DFT results

With DFT (PBEsol), we obtain for zinc sulphide in #186 ((0001)-plane biaxial strain: +4.5%) an average volume per atom of 20.4 Å³/atom. Measurements on unstrained ZnS (16-layer polytype, P63mc) find a volume of 19.78 Å³/atom (diffraction).